Simulation summary

BaSn6Te8 in #147 | r²SCAN+rVV10 | mean atomic volume: 33.8 Å3/atom
Li3Cr2HfS6 in #12 | DFT (r2SCAN) | mean atomic volume: 16.8 Å3/atom
La2Co2SnC in #71 | DFT (r2SCAN) | mean atomic volume: 20.2 Å3/atom
ErAuSn in #186 | DFT (r2SCAN) | mean atomic volume: 23.0 Å3/atom; vs observed: ErAuSn (F-43m): volume 24.02 Å³/atom (diffraction)